DFT results

When Sr2CaMoO6 (P21/c) at ambient pressure is measured, the band gap is 2.7 eV (powder, diffuse reflectance). DFT (PBEsol) gives Sr₂CaMoO₆ (Fm3̄m, #225) (pressurized to 3 GPa) a theoretical lowest direct bandgap of 2.107 eV. When unstrained BaSnO3 (cubic perovskite, Pm-3m) is measured, the smallest direct gap is 3.57 eV (single crystal, 300 K, STEM-EELS). DFT (PBEsol) gives cubic perovskite barium tin oxide (under biaxial strain of -2% in the (111) plane) (remark: doubtful) a theoretical lowest direct bandgap of 1.579 eV. DFT (r2SCAN) gives SrCaTi₂O₆ (P4mm, #99) (+3.6% equibiaxial strain in (001), other strain components zero) a theoretical lowest direct bandgap of 2.558 eV. PBE+D3 gives MgZnSi₂N₄ (Pc, #7) a theoretical lowest direct bandgap of 3.985 eV.